Q: What does PET-OMat-S (machine-learned potential) give for Ge₅C₃ (P3m1)?
A: The E_f is 0.52 eV atom⁻¹.

Q: What does DFT (PBE) give for BaSrZr₂O₆ (I-42m)?
A: The E_f is -3.28 eV atom⁻¹.

Task: estimate the revPBE result for Pb₃HfTi₂O₉ (Cmmm).
Answer: E_f -2.30 eV atom⁻¹

Task: estimate the vdW-DF-C09 result for InBNP (Pmm2) (remark: doubtful: it includes the strain energy of another functional's geometry).
Answer: E_f 0.52 eV atom⁻¹

Task: estimate the PET-MAD-S 1.6 (machine-learned potential) result for NaMgF₃ (Cmcm) (Cmc21 symmetry before relaxation).
Answer: E_f -3.51 eV atom⁻¹
Experiment gives NaMgF3 (Pnma) a formation enthalpy of -1716 kJ/mol (298 K).

Task: estimate the DFT (PBE) result for CoNi₂Si₆ (P-3m1).
Answer: E_f -0.42 eV atom⁻¹

Task: estimate the DFT (PBEsol) result for rhombohedral BiAlO₃ (R3c).
Answer: E_f -2.21 eV atom⁻¹

Task: estimate the DFT (PBE) result for MgCd₂ZnO₄ (Pm).
Answer: E_f -1.49 eV atom⁻¹